Na₂SbNbO₆ (R-3)
functional: SevenNet-l3i5+D3(BJ) (machine-learned potential)
mean atomic volume: 11.9 Å3/atom

TiTaN₂ (P4/mmm), +2.4% biaxial strain in the (001) plane
functional: CHGNet 0.3.0 (machine-learned potential)
mean atomic volume: 10.4 Å3/atom

W2GeSi3 (Amm2), +3% biaxial strain in the (100) plane
functional: PBEsol
mean atomic volume: 14.4 Å3/atom

Ca2NCl (P-3m1)
functional: LDA
mean atomic volume: 17.9 Å3/atom

Al₂InSb₃ (Cm), Cm order with 50% unlike pairs
functional: MACE-MPA-0 (machine-learned potential)
mean atomic volume: 31.8 Å3/atom

rhombohedral graphite (C)
functional: GFN1-xTB (tight binding)
mean atomic volume: 8.6 Å3/atom
observed: volume = 8.74 Å³/atom (diffraction)

Co₃Rh₃W₂ (Amm2), +3% uniaxial strain along [001]
functional: SevenNet-l3i5 (machine-learned potential)
mean atomic volume: 13.6 Å3/atom

ScGe₂SbTe₅ (P3m1)
functional: rVV10
mean atomic volume: 30.5 Å3/atom

CuSn3 (C2/m), at 4 GPa
functional: PET-OMat-S (machine-learned potential)
remark: doubtful: it relaxed to a cell whose proportions differ from the given one's by over 8%
mean atomic volume: 22.3 Å3/atom

SrCd2PAs (P4mm)
functional: r²SCAN
mean atomic volume: 28.0 Å3/atom

cuprite-type Ag₂O (Pn-3m)
functional: PET-OMAD-S (machine-learned potential)
mean atomic volume: 17.4 Å3/atom
observed: volume = 17.50 Å³/atom (diffraction)

ordered Mo₀.₆₂₅W₀.₃₇₅ (Im-3m)
functional: EAM (force field)
mean atomic volume: 15.8 Å3/atom

hexagonal ZnS
functional: PBE
mean atomic volume: 20.2 Å3/atom
observed: volume = 19.81 Å³/atom (diffraction)

MgInTe2I (P2/m)
functional: PET-MAD-S 1.6 (machine-learned potential)
mean atomic volume: 33.2 Å3/atom

Ga₄Ag₃Ba (P4/mmm)
functional: RPBE
mean atomic volume: 24.2 Å3/atom

ordered W₀.₂₅Mo₀.₇₅S₂ (P-6m2), +1.5% uniaxial strain along [11-20]
functional: PET-OMat-S+D3(BJ) (machine-learned potential)
mean atomic volume: 17.7 Å3/atom